Calculated properties

Crystal; Space group; System; experimental value; Functional; Remark; Result
AgBS2; C2/m; -; -; PET-MAD-S 1.6 (machine-learned potential); without LO-TO splitting; highest zone-center phonon frequency 858 cm-1
orthorhombic GaTiSi; Cmcm, No. 63; (001) biaxial strain, ε = -1.2%; -; SevenNet-0 (machine-learned potential); -; volume 15.0 Å³/atom
tetragonal AlTi2YC; P4/mmm, No. 123; -; -; LDA; -; "density of states within about 0.4 eV of the Fermi level 0.712 states/eV per atom; highest zone-centre vibration of the computed cell 641.4 cm⁻¹; shear modulus (Hill average) 90.69 GPa; Young's modulus (Hill average) 221.4 GPa; Poisson's ratio (Hill average) 0.221; longitudinal speed of sound in a polycrystal 7.495 km/s"
Pb4CdS3Se2; I4mm; +0.75% biaxial strain in the (110) plane; -; HSE06; without LO-TO splitting; highest zone-center phonon frequency 226 cm-1
tetragonal TiS2; P42/mnm, No. 136; -; TiS2 (C2/m): volume 39.12 Å³/atom (diffraction); vdW-DF3-opt2; -; volume 19.3 Å³/atom
orthorhombic PdNiV8; Cmmm, No. 65; -; -; PBEsol; -; calculated band gap 0.00 eV
Sr8Pt2PdAu; P-1; -; -; PBEsol; -; formation energy -0.49 eV/atom
Sc4AlN5; Immm; -; -; r²SCAN; -; calculated smallest direct gap 1.183 eV
monoclinic AuSbO2; P21/m, No. 11; -; -; MACE-MPA-0 (machine-learned potential); -; "shear modulus (Hill average) 10.73 GPa; Young's modulus (Hill average) 29.41 GPa; highest zone-centre vibration of the computed cell 523.5 cm⁻¹; Poisson's ratio (Hill average) 0.370; longitudinal speed of sound in a polycrystal 2.495 km/s; transverse speed of sound in a polycrystal 1.132 km/s"
rhombohedral Ge9C; R3m, No. 160; under uniaxial strain of -1.6% in the [0001] direction; -; r²SCAN+rVV10; -; "density of states within about 0.2 eV of the Fermi level 0.066 states/eV per atom; energy relative to the unstrained cell 2.959 meV/atom; uniaxial stress, positive in tension -2.907 GPa"
cubic PbPtZr; F-43m, No. 216; -; -; PBEsol; without LO-TO splitting; highest zone-center phonon frequency 175 cm-1
tetragonal In2CdSe4; I4/m, No. 87; -; In2CdSe4 (P-42m): density 5.54 g/cm³ (direct experimental density, not x-ray); HSE06; -; "density 5.174 g/cm³; mean distance to the nearest neighbour 2.635 Å; lattice constant a 7.810 Å; lattice constant c 6.924 Å; mean distance from the Se site to its 3 nearest neighbours 2.661 Å"
trigonal Ca3Ga3Si2NbO14; P321, No. 150; -; -; r²SCAN+D3(BJ); -; "mean electronic relative permittivity 3.357; long-wavelength refractive index (mean over directions) 1.832; birefringence (extraordinary less ordinary index) 0.086"
orthorhombic TaP; Pnma, No. 62; -; -; HSE06; -; volume 15.9 Å³/atom
orthorhombic AgCuO; Cmcm, No. 63; -; -; BEEF-vdW; -; volume 14.9 Å³/atom
rhombohedral Sc2GeO4; R-3m, No. 166; -; -; LDA; -; calculated band gap 0.00 eV
trigonal Ta2Si; P-3m1, No. 164; (10-10) biaxial strain, ε = -1%; -; PBEsol; without LO-TO splitting; highest zone-center phonon frequency 428 cm-1
ZrSeTe; F-43m; -; -; r²SCAN; doubtful: two programs disagree under PBEsol; volume 29.9 Å³/atom
cubic Laves phase Co2Nb; -; under uniaxial strain of +1% in the [111] direction; unstrained Co2Nb (Fd-3m): volume 12.95 Å³/atom (diffraction); r²SCAN-L; -; volume 12.6 Å³/atom
monoclinic Hg4CdSe2STe2; Cm, No. 8; -; -; B3LYP; -; volume 32.8 Å³/atom
tetragonal Pt4Sb; I4/m, No. 87; -; -; HSE06; -; density of states within about 0.2 eV of the Fermi level 0.461 states/eV per atom
Mg2Y6Ga3Si; I4mm; -2.4% biaxial strain in the (001) plane; -; MACE-MPA-0 (machine-learned potential); -; lowest optical phonon at the zone centre (negative if imaginary) 59.65 cm⁻¹
tetragonal PtNaPS4; I4/mcm, No. 140; -; -; r²SCAN; -; "lattice constant a 7.318 Å; lattice constant c 12.45 Å; density 3.760 g/cm³; mean distance to the nearest neighbour 2.249 Å; mean distance from S to its 2 nearest neighbours 2.196 Å"
CaCo2SiSb; I4mm; -1.2% biaxial strain in the (001) plane; -; PBEsol; -; volume 16.5 Å³/atom
orthorhombic InSr2Si; Amm2, No. 38; -; -; PBEsol; -; "density of states within about 0.2 eV of the Fermi level 0.373 states/eV per atom; mean Fermi velocity 3.583 10⁵ m/s; shear modulus (Hill average) 25.92 GPa; Young's modulus (Hill average) 63.23 GPa; Drude plasma energy (mean over directions) 2.099 eV; resistivity times mean free path, ρλ (mean over directions) 45.47 10⁻¹⁶ Ω m²"
monoclinic HfB; P21/m, No. 11; -; -; r²SCAN+SOC; -; density of states within about 0.4 eV of the Fermi level 0.466 states/eV per atom
Be2Mg2STe3; P-4m2; -; -; HSE06; -; "lattice constant a 4.067 Å; lattice constant c 12.13 Å; density 3.985 g/cm³; mean distance to the nearest neighbour 2.493 Å"
rhombohedral TaLaCa2O6; R-3, No. 148; -; -; r²SCAN; without LO-TO splitting; highest zone-center phonon frequency 764 cm-1
tetragonal Ga2CuRh; I-4m2, No. 119; -; -; r²SCAN; without LO-TO splitting; highest zone-center phonon frequency 214 cm-1
orthorhombic Hg2Zn2SeTe3; Pmm2, No. 25; -; -; LDA; -; calculated band gap 0.00 eV
CuIn2SnBi; P3m1; on the lattice of AuIn2SnBi; -; HSE06; -; calculated band gap 0.00 eV
zinc-blende CdSe; F-43m; -1.6% uniaxial strain along [111]; unstrained CdSe (sphalerite, F-43m): band gap 1.7 eV (300 K, direct); WC; -; calculated smallest direct gap 0.372 eV